Simulation summary

Within r2SCAN+rVV10, MnBO3 in R-3, no. 148 is found to have a volume of 8.9 Å³/atom.
Within PBE, YHfPO2 in P3m1, no. 156 is found to have a volume of 15.4 Å³/atom.
AgAuS in C2/c, no. 15 was studied in r2SCAN+rVV10, where its volume equals 20.3 Å³/atom.
Within r2SCAN+U, FeIBr in Cm, no. 8 is found to have a volume of 30.7 Å³/atom.
K3Ta3Si2O13 in P-62m, no. 189 was studied in r2SCAN+rVV10, where its volume equals 13.2 Å³/atom. Experiment gives K3Ta3Si2O13 (P-62m) a volume of 13.34 Å³/atom (diffraction).
Within r2SCAN, KAu2GeTe4 in I-42m is found to have a volume of 31.2 Å³/atom.
Within r2SCAN, CsZn4P3 in P4/mmm, no. 123 is found to have a volume of 21.4 Å³/atom. Experiment gives it a volume of 21.56 Å³/atom (200 K, diffraction).
Within r2SCAN+D4, BiSbCl6 in P21 is found to have a volume of 27.8 Å³/atom.